r2SCAN gives Mg$_{3}$CrO$_{4}$F (space group I4/mcm) a net spin moment of 0.00 μB/atom. PBE predicts that Mg$_{2}$CdHgTe$_{4}$ (space group Cm) ((010) plane strained biaxially by +1%) has a longest Hg bond length in the first coordination shell of 2.900 Å and a perpendicular strain ε$_{⊥}$ along the (010) normal of -0.841 %. PBE predicts that β-silicon nitride (P63/m before relaxation) (remark: without LO-TO splitting) has a highest Γ-point phonon frequency of 1027 cm^-1. In experiments on it, the highest zone-centre phonon is 1047 cm⁻¹ (Raman). PBEsol gives In3GaAs4 (space group R3m) a mean atomic volume of 26.9 A^3/atom. HSE06 predicts that SnS (space group Pnma) (on the lattice of SnSe) has a theoretical bandgap energy of 1.97 eV. Experimentally, unstrained SnS (Pnma) has a band gap of 1.07 eV. GW (G0W0 from PBE) gives LaOI (lanthanum oxyiodide) (space group P4/nmm) (remark: doubtful) a theoretical lowest direct band-gap energy E$_{dir}$ of 6.084 eV. As measured, it has a band gap of 4.82 eV (powder, diffuse reflectance). SevenNet-0 (machine-learned potential) gives CaCdF$_{4}$ (space group R-3m) a formation energy of -3.03 eV/atom. HSE06@PBE gives HfO$_{2}$ (hafnium oxide) (space group C2/m) ((100) plane strained biaxially by +1.6%) a theoretical lowest direct band-gap energy E$_{dir}$ of 6.977 eV. In the lab, unstrained HfO2 (phase not stated) shows a smallest direct gap of 5.9 eV. SCAN gives Ta$_{2}$O$_{5}$ (tantalum pentoxide) (space group Cmmm) ((001) plane strained biaxially by +1.6%) a theoretical lowest direct band-gap energy E$_{dir}$ of 3.233 eV. As measured, unstrained Ta2O5 (Amm2) has a band gap of 4.0 eV (powder, diffuse reflectance). PBE predicts that TlGaBi$_{2}$ (space group P4/mmm) has a density of states N(E) averaged over approximately E$_{F}$ ± 0.2 eV of 0.543 states/eV per atom. PET-OMat-S (machine-learned potential) gives InBNP (space group P3m1) a formation energy of -0.16 eV/atom. PET-OMAD-S (machine-learned potential) predicts that Y$_{6}$ScAlN$_{8}$ (space group C2/m) has a bulk modulus of 172 GPa. revPBE predicts that Ca$_{2}$ScNbO$_{6}$ (space group I4/m) (remark: doubtful: it includes the strain energy of another functional's geometry) has a formation energy of -2.93 eV/atom. PBEsol predicts that GaAlBP$_{3}$ (space group P3m1) has an orientationally averaged effective hole mass (harmonic average) of 0.274 mₑ, a Hill-averaged shear modulus G$_{H}$ of 59.99 GPa, a Young's modulus (Voigt–Reuss–Hill average) of 149.8 GPa, an elastic stiffness constant C$_{11}$ of 173.8 GPa and an elastic stiffness constant C$_{12}$ of 52.04 GPa. r2SCAN+D3(BJ) gives Nb$_{2}$W$_{2}$S$_{5}$TeSe$_{2}$ (space group Pm) a mean atomic volume of 20.4 A^3/atom. PBE predicts that ordered Ga$_{1.5}$Al$_{0.5}$O$_{3}$ (space group Cm) (uniaxial strain ∥ [010]: +0.8%) (remark: doubtful) has an orientationally averaged effective hole mass (harmonic average) of 3.594 mₑ. LDA predicts that a sheet of ZrPI (+3% in-plane biaxial strain) (remark: doubtful) has an electron affinity (EA) of 4.94 eV. LDA predicts that CuPt-ordered In$_{0.5}$Ga$_{0.5}$Sb (space group R3m) has a mean atomic volume of 30.8 A^3/atom. PBE gives rutile molybdenum dioxide (uniaxial strain ∥ [110]: -1%) a net spin moment of 0.67 μB/atom. mBJ gives Zn$_{4}$GeSi$_{3}$N$_{8}$ (space group P-4) ((110) plane strained biaxially by +1.6%) a theoretical lowest direct band-gap energy E$_{dir}$ of 3.854 eV. LDA gives Sc2InGaSe6 (space group R3) a formation energy of -1.08 eV/atom. MACE-MPA-0+D3(BJ) (machine-learned potential) predicts that InNa$_{2}$AgO$_{2}$ (space group I4mm) has a mean atomic volume of 16.7 A^3/atom. PBEsol predicts that Mn$_{3}$ZnN (space group Pm-3m) (remark: not the ground state) has a net spin moment of 0.80 μB/atom. PET-OMAD-S (machine-learned potential) gives Li$_{2}$NbBiO$_{6}$ (space group R3) (R3 atomic arrangement with 60% mixed pairs) an E − E(R3 order, 70% unlike pairs) of 16.73 meV atom⁻¹. PET-OMat-S (machine-learned potential) gives AlTiCN (space group P4/mmm) a lowest optical phonon frequency at Γ (imaginary shown as negative) of 178.3 cm^-1. PBEsol+U predicts that Ba$_{3}$Ti$_{2}$SnO$_{9}$ (space group Cmmm) has a theoretical bandgap energy of 2.50 eV. PBE predicts that SnZrHfO6 (space group #156) has a mean atomic volume of 11.2 A^3/atom. PBEsol predicts that ordered Sc$_{0.5}$Al$_{0.5}$N (space group P4/mmm) ((100) plane strained biaxially by -1.2%) has a mean atomic volume of 9.8 A^3/atom. PBE gives PbZnSe$_{2}$ (space group P3m1) (under 4 GPa pressure) a mean atomic volume of 27.9 A^3/atom. HSE06 predicts that ScTlS2 (space group P63/mmc) (+1% biaxial strain in the (10-10) plane) has a theoretical lowest direct band-gap energy E$_{dir}$ of 2.731 eV. AM05 predicts that La4InSnGe4 (space group P4/m) (remark: doubtful: it includes the strain energy of another functional's geometry) has a formation energy of -0.81 eV/atom. PBE gives MgLiSn (space group F-43m) a lowest optical phonon frequency at Γ (imaginary shown as negative) of 147.2 cm^-1.